Task: estimate the PBE+D3(BJ) result for a two-dimensional structure of WMo₃SeTe₇ (Pm) (2-layer-thick film).
Answer: electron work function 4.38 eV

Q: What does LDA give for the chalcopyrite copper gallium selenide(110) surface (slab thickness = 5.9 Å)?
A: The E_vac − E_CBM is 4.87 eV.
In experiments on CuGaSe2 (I-42d), the electron affinity is 4 eV.

Q: What does PBE give for the (110) face of orthorhombic tridymite (silicon dioxide) (C222₁) (slab thickness = 13.1 Å)?
A: The theoretical minimum direct band gap is 1.743 eV.
Experimentally, bulk SiO2 (P42/mnm) has an optical gap of 8.75 eV (single crystal, 290 K, optical absorption threshold).

Q: What does LDA give for YSc₃B₈ (P6/mmm) (remark: doubtful: it includes the strain energy of another functional's geometry)?
A: The formation energy is -0.81 eV/atom.

Q: What does PBEsol give for Fe3Ru (Pm-3m) (remark: doubtful)?
A: The formation energy is 0.11 eV/atom.

Task: estimate the r²SCAN result for neutral Si_Sn in SnPbSi₆ (R3m) (32 atoms per supercell, pure elements as reference) (remark: doubtful: it includes the strain energy of another functional's geometry).
Answer: E_f -0.21 eV

Task: estimate the MACE-MPA-0 (machine-learned potential) result for Hf₂CO (R3̄m).
Answer: wavenumber of the lowest-lying optical phonon at the Brillouin zone centre (negative if imaginary) 95.29 cm^-1

Q: What does PET-OMat-S (machine-learned potential) give for Sb₄SeTe₅ (Cm)?
A: The volume per atom is 34.5 A^3/atom.

Task: estimate the PBEsol result for CdZnO₂ (P3m1).
Answer: cell length a 3.373 Å and length of lattice vector c 5.630 Å

Q: What does PBE give for Cl_O in BaTi₂As₂O (P4/mmm) (sublattice concentration 1/4)?
A: The near-Fermi-level density of states (DOS, window half-width ≈ 0.4 eV) is 0.644 states/eV per atom.

Q: What does r²SCAN give for NbTiO₄ (Cm)?
A: The ρ_calc is 4.477 g/cm^3, the nearest-neighbor distance averaged over all atoms is 1.906 Å, the cell length a is 12.01 Å, the unit-cell edge length b is 3.967 Å, the length of lattice vector c is 6.632 Å and the interaxial angle β in the conventional cell is 106.0 °.

Task: estimate the PBE result for the rock-salt tin antimonide(110) surface (slab thickness = 8.6 Å).
Answer: electron work function 4.68 eV